Simulation summary

SrGeTeO6 (P312), ion: Mn2+, site: Sr by a hybrid's calculation of manganese's light (HSE06 ΔSCF on r²SCAN+U's structure, scaled to measurement) -> energy of Mn²⁺'s emission 2.61 eV
calcite-type ScBO3 (R-3c), point defect V_Sc[0] by r2SCAN -> change of the net moment by a vacancy 3 μB
half-Heusler TmNiSb, (100) surface plane, no spin by r2SCAN -> surface energy 1.4 J/m²
Sr3Co2O6 (R-3c) by r²SCAN+rVV10 -> energy of formation -2.4 eV per atom